{"formula": "La2Y2N3F3", "sg": "Pm, no. 6", "case": "+1.6% uniaxial strain parallel to [001]", "xc": "SevenNet-0 (machine-learned potential)", "volume [Å³/atom]": 17}
{"formula": "KSrCO3F", "sg": "P-6m2, no. 187", "case": "+1% biaxial strain parallel to (11-20)", "xc": "PET-MAD-S 1.6 (machine-learned potential)", "volume [Å³/atom]": 16, "experimental value": "unstrained KSrCO3F (P-6m2): volume 16.07 Å³/atom (293 K, diffraction)"}
{"formula": "ZnSnO2", "sg": "P4mm, no. 99", "xc": "LDA", "volume [Å³/atom]": 16}
{"formula": "YSc3AlN5", "sg": "R3m, no. 160", "xc": "MACE-MPA-0 (machine-learned potential)", "elastic constant C44 [GPa]": 130.5, "Poisson's ratio (Hill average)": 0.221, "longitudinal speed of sound in a polycrystal [km/s]": 8.918, "transverse speed of sound in a polycrystal [km/s]": 5.339, "elastic Debye temperature [K]": 778.3}
{"formula": "In2Ga3AlP6", "sg": "Cm, no. 8", "case": "uniaxial [010] strain of +3%, laterally clamped", "xc": "PBEsol", "energy relative to the unstrained cell [meV/atom]": 7.969, "uniaxial stress, positive in tension [GPa]": 3.835}
{"formula": "ScHgInC2", "sg": "P-4m2, no. 115", "xc": "PBE", "density [g/cm³]": 7.020, "mean distance to the nearest neighbour [Å]": 2.400, "lattice constant a [Å]": 4.011, "lattice constant c [Å]": 5.651, "mean distance from the Hg site to its 4 nearest neighbours [Å]": 2.362}
{"formula": "rock-salt CsF", "sg": "Fm-3m", "xc": "r²SCAN", "volume [Å³/atom]": 27, "experimental value": "volume 27.11 Å³/atom (diffraction)"}
{"formula": "Pd4Ni3", "sg": "R-3m, no. 166", "case": "ferromagnetic (11-20) sheets with alternating magnetization", "xc": "PW91", "calculated band gap [eV]": 0.0}
{"formula": "AlB3N4", "sg": "Pmm2", "xc": "PBE+D3(BJ)", "longest distance from N to its first shell of neighbours [Å]": 1.583}
{"formula": "Ga6TeSe2S3", "case": "two-dimensional (2D) nanosheet, uniaxial strain ε_xx = +1.6%, x ∥ shortest lattice vector", "xc": "r2SCAN+D3(BJ)", "remark": "doubtful", "ionization energy [eV]": 6.3}
{"formula": "Cu2AlGaS4", "sg": "I-4", "case": "-2% biaxial strain in the (001) plane", "xc": "PBE", "strain normal to the (001) plane [%]": 2.309}
{"formula": "ordered Ta0.75Nb0.25C", "sg": "Pm-3m, no. 221", "case": "+2.4% biaxial strain parallel to (001)", "xc": "PBEsol", "calculated band gap [eV]": 0.0}
{"formula": "Na2TaNbS6", "sg": "R3", "xc": "PBE", "hole mass (harmonic mean over directions) [m_e]": 0.931}
{"formula": "CrNiTi2O6", "sg": "R3, no. 146", "xc": "PBE", "remark": "not the ground state", "calculated band gap [eV]": 0.0}
{"formula": "ordered Cd0.5Zn0.5S", "sg": "P3m1, no. 156", "case": "+2% uniaxial strain parallel to [11-20]", "xc": "PET-OMAD-S (machine-learned potential)", "energy relative to the unstrained cell [meV/atom]": 1.663, "uniaxial stress, positive in tension [GPa]": 1.208}
{"formula": "GeSi7", "sg": "R3m", "case": "-0.8% biaxial strain in the (0001) plane", "xc": "Tersoff (force field)", "energy relative to the unstrained cell [meV/atom]": 1.629, "mean in-plane stress, positive in tension [GPa]": -1.668}
{"formula": "ordered Ga0.5Al0.5As", "sg": "P3m1, no. 156", "xc": "PBE", "bulk modulus [GPa]": 64}
{"formula": "LaOH", "sg": "Fddd, no. 70", "case": "P = 9 GPa", "xc": "PBE", "mean electron mass [m_e]": 0.53}
{"formula": "BaYbPI", "sg": "R3m, no. 160", "xc": "MACE-MPA-0+D3(BJ) (machine-learned potential)", "energy of formation [eV/atom]": -1.6}
{"formula": "cinnabar HgTe", "xc": "PBE", "remark": "without LO-TO splitting", "top optical phonon [cm-1]": 168, "experimental value": "HgTe (zinc blende, F-43m): highest zone-centre phonon 116 cm⁻¹ (film, 1.5 K, resonant Raman scattering)"}
{"formula": "B2PAs", "sg": "P-4m2, no. 115", "xc": "LDA", "elastic Debye temperature [K]": 820.1}
{"formula": "Cs2ZnS2", "sg": "Ibam", "xc": "PET-OMat-S (machine-learned potential)", "volume [Å³/atom]": 33}
{"formula": "Pb6ZnTe7", "sg": "R-3m, no. 166", "xc": "PBE", "remark": "doubtful: it includes the strain energy of another functional's geometry", "energy of formation [eV/atom]": -0.3}
{"formula": "BaTiO3", "sg": "I4/m, no. 87", "xc": "LDA+U", "hole mass (harmonic mean over directions) [m_e]": 2.130}
{"formula": "Sn2MgIn", "sg": "Fm-3m, no. 225", "case": "lattice fixed to that of Sn2AuIn", "xc": "PBE", "remark": "doubtful", "density of states within about 0.2 eV of the Fermi level [states/eV per atom]": 0.483, "mean Fermi velocity [10⁵ m/s]": 9.040}
{"formula": "PbTiO2Te", "sg": "P4/mmm, no. 123", "xc": "PBE", "bulk modulus [GPa]": 87}
{"formula": "NiZnInP", "sg": "P3m1, no. 156", "xc": "SevenNet-0 (machine-learned potential)", "volume [Å³/atom]": 18}
{"formula": "WCoCuAl", "sg": "P4mm, no. 99", "case": "+1% uniaxial strain parallel to [100]", "xc": "PBEsol", "density of states within about 0.2 eV of the Fermi level [states/eV per atom]": 0.563, "mean Fermi velocity [10⁵ m/s]": 3.591, "energy relative to the unstrained cell [meV/atom]": 0.624, "uniaxial stress, positive in tension [GPa]": 1.710}
{"formula": "Ti4CN3", "sg": "Pmmm, no. 47", "case": "P = 3 GPa", "xc": "PBEsol", "density of states within about 0.4 eV of the Fermi level [states/eV per atom]": 0.353}
{"formula": "ZnTe", "sg": "F-43m", "case": "-0.8% uniaxial strain along [001]", "xc": "RPBE", "calculated smallest direct gap [eV]": 1.048, "experimental value": "unstrained ZnTe (zinc blende, F-43m): band gap 2.25 eV"}
{"formula": "AlB2N3", "sg": "Cc", "xc": "PBEsol", "calculated smallest direct gap [eV]": 3.395}
{"formula": "CsCl-type CoAl", "case": "lattice fixed to that of CoFe", "xc": "SevenNet-0 (machine-learned potential)", "remark": "without LO-TO splitting", "top optical phonon [cm-1]": 256}